Computed values

* rhombohedral ordered Mg₀.₅Cd₀.₅S(112̄0) surface in R3̄m, No. 166, film thickness 7.6 Å: HSE06@PBE theoretical band gap 1.85 eV
* tetragonal Cd (cadmium metal) in I4/mmm, No. 139: DFT (r2SCAN) theoretical band gap 0.00 eV; vs measured: Cd (P63/mmc): band gap = 0 eV (a metal, no gap)
* rhombohedral ordered Cd₀.₅Zn₀.₅O in R3m, No. 160: DFT-PBE theoretical band gap 0.00 eV
* BiSb3Te6 in Pm: r2SCAN+D4 theoretical band gap 0.16 eV; vs measured: BiSb3Te6 (alloy, R-3m): band gap = 0.17 eV (FTIR absorption edge)
* trigonal GeSe₂ (germanium diselenide) in P3̄m1, No. 164, two-dimensional (2D) nanosheet, 2-layer: optB88-vdW theoretical band gap 0.00 eV; vs measured: bulk GeSe2 (amorphous): optical gap = 2.18 eV (298 K, Tauc gap)
* orthorhombic Mo₃S₈V in Pmm2, No. 25: DFT (LDA) theoretical band gap 0.00 eV
* ordered Al₀.₅Ga₀.₅Te₀.₂₅Se₀.₂₅S₀.₅, two-dimensional (2D) nanosheet: SCAN theoretical band gap 1.67 eV
* trigonal BiGe₂SbSe₅ in P3m1, No. 156: hybrid DFT (HSE06) theoretical band gap 0.57 eV